How well do first-principles methods describe Ho3Si3O10F (P21/c)?

### Volume
| source | value | notes |
|---|---|---|
| DFT (r2SCAN) | 12.19 Å³/atom | calculated |
| experiment | 12.30 Å³/atom | diffraction |